| Formula | Symmetry | Method | Remark | Result | measured |
|---|---|---|---|---|---|
| Ta4AlC3 | P63/mmc | LAK | - | lattice constant a 3.106 Å; lattice constant c 24.735 Å | a = 3.112, c = 24.111 Å (293 K, diffraction) |
| ilmenite (iron(II) titanate) | - | vdW-DF3-opt2 | - | lattice constant a 5.048 Å; lattice constant c 13.935 Å | a = 5.09, c = 14.06 Å (E2_2) |
| CsGeB3O7 | #33 | optB86b-vdW | - | lattice constant a 9.578 Å; lattice constant b 9.711 Å; lattice constant c 7.031 Å | a = 9.542, b = 9.823, c = 7.009 Å (293 K, diffraction, on the paper's own axes) |
| orthorhombic calcium metatantalate | - | BLYP | - | lattice constant a 11.331 Å; lattice constant b 7.624 Å; lattice constant c 5.468 Å | a = 11.068, b = 7.505, c = 5.378 Å (diffraction, on the paper's own axes) |
| yttrium orthoaluminate perovskite | - | optB86b-vdW | - | lattice constant a 5.338 Å; lattice constant b 7.403 Å; lattice constant c 5.193 Å | a = 3.68 Å (perovskite, pseudocubic one-formula cell, on the paper's own axes) |
| barium copper sulfur fluoride | #129 | BEEF-vdW | - | lattice constant a 4.169 Å; lattice constant c 9.133 Å | a = 4.123, c = 9.033 Å |
| strontium magnesium fluoride | #4 | PBE+D3 | - | lattice constant a 7.555 Å; lattice constant b 16.999 Å; lattice constant c 7.832 Å; cell angle β 104.92 degrees | - |
| cobalt monoboride | #62 | hybrid DFT (HSE06) | - | lattice constant a 5.049 Å; lattice constant b 3.049 Å; lattice constant c 3.854 Å | a = 5.247, b = 3.045, c = 3.954 Å (Guinier powder XRD, on the paper's own axes) |
| Li | Im-3m | MS2 | - | lattice constant a 3.430 Å | a = 3.509 Å (cI2, 298 K) |
| uranium tetraboride | #127 | DFT (PBE) | - | lattice constant a 7.034 Å; lattice constant c 3.956 Å | a = 7.075, c = 3.979 Å (UB4 type, X-ray diffraction) |
| Ba4Ga4SnSe12 | #114 | r²SCAN+D3 | - | lattice constant a 13.670 Å; lattice constant c 6.489 Å | a = 13.607, c = 6.51 Å (153 K, diffraction) |
| CaTi2O4-type magnesium chromite | - | rev-vdW-DF2 | - | lattice constant a 2.808 Å; lattice constant b 9.561 Å; lattice constant c 9.718 Å | a = 2.851, b = 9.489, c = 9.679 Å (powder, X-ray diffraction, on the paper's own axes) |
| YbTe | Fm-3m | BEEF-vdW | - | lattice constant a 6.413 Å | a = 6.375 Å (rock salt) |
| FeOCl | Pmmn | PBE+D3 | D3 may have made this false | lattice constant a 3.361 Å; lattice constant b 3.667 Å; lattice constant c 7.948 Å | a = 3.79 Å (on the paper's own axes) |
| La3Si2 | #127 | B3LYP | - | lattice constant a 8.030 Å; lattice constant c 4.562 Å | a = 7.87, c = 4.5 Å |
| tetraindium tritelluride | #58 | PBE+D3 | - | lattice constant a 12.773 Å; lattice constant b 15.497 Å; lattice constant c 4.478 Å | a = 12.749 Å (single crystal, single-crystal X-ray diffraction, on the paper's own axes) |